DFT results

[r2SCAN+D3(BJ)-ATM] zinc-blende cadmium sulfide, neutral interstitial hydrogen atom (H_i), 32-atom host supercell, S-rich regime: E_form = 2.08 eV
[PBE] NiTiSi2 (Pmn21), hafnium substituting for titanium (Hf_Ti), 12.5% Hf doping: density of states within about 0.4 eV of the Fermi energy = 0.400 states/eV per atom
[r²SCAN] InScSi2O7 (C2), neutral scandium self-interstitial (Sc_i), 33-atom host supercell: maximum change in position of a host atom = 0.864 Å
[r²SCAN] monoclinic NaOH (P21/m), (010) surface, 8.4 Å film: surface energy per unit area = 0.52 J m-2
[PBEsol] Al4CuRh (I422), neutral aluminum-on-copper antisite defect (Al_Cu), 24-atom host supercell: density of states within about 0.4 eV of the Fermi energy = 0.426 states/eV per atom
[WC] TiSi (titanium monosilicide), slab cut parallel to the (100) plane, ~7 Å thick, outermost Ti replaced by V: density of states within about 0.2 eV of the Fermi energy = 0.886 states/eV per atom, spin polarization around the Fermi energy = 14.32 %, largest local magnetic moment (spin contribution) = 0.209 Bohr magnetons
[LDA] CrSi (chromium monosilicide) (P213): atomic volume = 11.6 Å³/atom; vs observed: volume 12.33 Å³/atom (diffraction)
[rev-vdW-DF2] Hf5ZrN6 (C2/m), (100) surface, 13.5 Å film (remark: doubtful: it includes the strain energy of another functional's geometry): surface energy per unit area = 1.89 J m-2